At the GW (G0W0@PBEsol) level, 2H-GaCuO2 shows a calculated E_g (direct) of 2.944 eV. As measured, GaCuO2 (Pna21) has an optical gap of 1.47 eV (at an unstated temperature, by diffuse reflectance, on a powder).
At the GLLB-SC level, SnMgSeTe (P3m1) shows a calculated E_g (direct) of 0.818 eV.
At the HSE06@PBE level, HgZn7SeTe7 (Pm) shows a calculated E_g (direct) of 1.310 eV.
According to HSE06@PBE, MoWS3Se (P3m1) ((0001) plane strained biaxially by -1.6%) has a calculated E_g (direct) of 1.646 eV.
At the r2SCAN level, TiO2 (P3221) ((0001) plane strained biaxially by +1.6%) shows a calculated E_g (direct) of 3.956 eV. Experimentally, unstrained TiO2 (anatase, I41/amd) has a smallest direct gap of 3.5 eV.
At the HSE06@PBE level, ordered WS1.5Se0.5 (Pmm2) (under uniaxial strain of +2% in the [001] direction, other dimensions fixed) shows a calculated E_g (direct) of 1.731 eV.
According to r2SCAN, Cd2SSe (P3m1) (-3.6% biaxial strain in the (0001) plane) has a calculated E_g (direct) of 0.979 eV.
At the GW (G0W0@PBE) level, HfSiO4 (P-6m2) shows a calculated E_g (direct) of 7.066 eV.